AuNbPd in #67 / DFT (r2SCAN) / theoretical band gap 0.00 eV
HfN₄Ti₂V in #25 / OFR2 / cell volume per atom 9.7 Å³/atom
rock-salt potassium bromide / PET-OMAD-S (machine-learned potential) / cell volume per atom 35.1 Å³/atom; vs observed: volume 35.69 Å³/atom (diffraction)
AgCuSb in #129 / vdW-DF-cx / average DOS within approximately ±0.4 eV of the Fermi level 0.308 states/eV per atom
MnPt₅ in #65 / DFT (PBEsol) / average DOS within approximately ±0.2 eV of the Fermi level 1.070 states/eV per atom / spin polarization near E_F 23.83 % / G_H 92.14 GPa / E_VRH 246.9 GPa / largest local magnetic moment (spin contribution) 3.720 μ_B / Poisson's ratio (Voigt–Reuss–Hill average) 0.340
LaO₈Ta₂Y in #3, (001) biaxial strain, ε = +1.2% / SevenNet-0+D3(BJ) (machine-learned potential) / energy relative to the unstrained structure 2.356 meV per atom / mean in-plane stress σ_∥ (positive = tensile) 2.366 GPa
AlF₆Li₂ in #164 / SevenNet-l3i5 (machine-learned potential) / cell volume per atom 18.4 Å³/atom
Cl₆LiNaSn₂ in #146 / DFT (PBEsol) (remark: without LO-TO splitting) / top zone-centre optical mode 251 cm-1
CuGaSe2 in P3m1 / OFR2 / average DOS within approximately ±0.2 eV of the Fermi level 0.162 states/eV per atom / Fermi-surface average of v_F 2.516 10⁵ m/s
AuBa₂ in #164 / DFT (r2SCAN) (remark: without LO-TO splitting) / top zone-centre optical mode 85 cm-1
F₄Rb₂V in #139 / DFT (r2SCAN) / largest local magnetic moment (spin contribution) 2.413 μ_B
BeCdSe₂ in #26 / OFR2 / heat of formation -0.72 eV per atom
ClO₂Rb in #63, (001) biaxial strain, ε = -1% / DFT (r2SCAN) / maximum distance from O to its first-shell neighbors 1.573 Å / strain component in the direction normal to (001) 0.769 %
B₃CPd₈ in #89 / DFT (LDA) / cell volume per atom 11.3 Å³/atom
ZrTaNb in I4mm / DFT (PBEsol) / min. optical phonon freq. at Γ (imag. as negative) 131.7 cm-1 / ρ_ab (phonon-limited, 300 K) 38.06 μΩ-cm / phonon-limited electrical resistivity ρ_c at 300 K 68.82 μΩ-cm / electron-phonon coupling constant λ 1.243 / average distance an electron travels between collisions at 300 K 1.790 nm
Au₂Ge₂Y in #139, at 3 gigapascals / hybrid DFT (HSE06) (remark: without LO-TO splitting) / top zone-centre optical mode 303 cm-1
AgGa₄InS₄Se₄ in #111 / hybrid DFT (HSE06) / theoretical lowest direct band-gap energy E_dir 1.673 eV
BeCd₂Te₃ in #156 / DFT (PBEsol) (remark: without LO-TO splitting) / top zone-centre optical mode 461 cm-1
B₂Rh₂Y in #70, at the lattice parameters of CaRh₂B₂ / AM05 / theoretical band gap 0.00 eV
CuMnZn₆ in #123 / r2SCAN+rVV10 / magnetic moment 0.42 μB/atom
barium oxide in #194 / HISS+SOC / theoretical lowest direct band-gap energy E_dir 4.083 eV; vs observed: BaO (NaCl type, Fm-3m): smallest direct gap 3.98 eV (single crystal, 2 K, direct gap at X point)
Cu2GeSSe2 in Cmc21, +2.4% biaxial strain in the (010) plane, other dimensions held / DFT (r2SCAN) / min. optical phonon freq. at Γ (imag. as negative) 55.97 cm-1
AgBaLaS₃ in #63, uniaxially strained by +3% along [001] / vdW-DF-C09 / theoretical lowest direct band-gap energy E_dir 2.074 eV
Sr2TeCl2 in P-3m1 / HSE06+BSE / RI at 589 nm (incl. excitons) 2.252
potassium hexafluorostannate in #162 / DFT (PBEsol) / cell volume per atom 17.8 Å³/atom
SrPtGa3 in I4mm, at 5 GPa / DFT (r2SCAN) (remark: doubtful: two programs disagree under PBEsol) / mass per unit volume 8.479 g/cc
Ca₂FSb in #59 / DD-PBE0 / theoretical band gap 1.73 eV
F₆FeSr in #148 / r2SCAN+rVV10 / theoretical band gap 0.00 eV
Ba₂Cd₂O₂SeTe in #156 / SOGGA (remark: doubtful) / average high-frequency dielectric constant 6.072 / polarization-averaged long-wavelength refractive index 2.464
AlNaSe₂ in #166 / PBEsol+D3 / min. optical phonon freq. at Γ (imag. as negative) 123.9 cm-1
Au₃In₂Ni in #164 / PET-OMat-S (machine-learned potential) / single-crystal elastic constant C11 125.3 GPa / single-crystal elastic constant C12 106.3 GPa / single-crystal elastic constant C13 74.47 GPa / single-crystal elastic constant C33 155.2 GPa / single-crystal elastic constant C44 3.14 GPa
C₄Si₃Ti in #115 / DFT (r2SCAN) (remark: without LO-TO splitting) / top zone-centre optical mode 874 cm-1